DFT results

Within LAK, alpha-TeO2 (P41212) is found to have a volume per atom of 15 Å³/atom. Experiment gives it a volume of 14.70 Å³/atom (diffraction).
Si3C2Sn (P3m1) was studied in DFT-PBEsol, where its volume per atom equals 15 Å³/atom.
Within MS1, CoAg7 (Fm-3m) (remark: not the ground state) is found to have a volume per atom of 16 Å³/atom.
Within PET-MAD-S 1.6 (machine-learned potential), BaSb (P63/mmc) is found to have a volume per atom of 43 Å³/atom.
Within DFT-PBEsol, Si2GeC3 (Cm) (Cm configuration, 36% heteroatomic pairs) is found to have a volume per atom of 11 Å³/atom.
MnFeNi4 (Pmmm) was studied in MACE-MPA-0 (machine-learned potential), where its volume per atom equals 11 Å³/atom.
cubic CaCrO3 was studied in DFT-PBEsol (remark: not the ground state), where its volume per atom equals 10 Å³/atom.
Within DFT-PBEsol, luzonite Cu3AsS4 is found to have a volume per atom of 18 Å³/atom. Experiment gives Cu3AsS4 (Pmn21) a volume of 18.37 Å³/atom (diffraction).
Within DFT-r2SCAN, CdTiTeO6 (P-31c) is found to have a volume per atom of 12 Å³/atom.
Within DFT-r2SCAN, HfFeCd4 (F-43m) (remark: not the ground state) is found to have a volume per atom of 20 Å³/atom.
Within r2SCAN+D3(BJ), C8H26Al2N4 (P-1) is found to have a volume per atom of 8 Å³/atom.
Within PET-OMat-S (machine-learned potential), rock-salt YS is found to have a volume per atom of 21 Å³/atom. When it is measured, the volume is 20.65 Å³/atom (diffraction).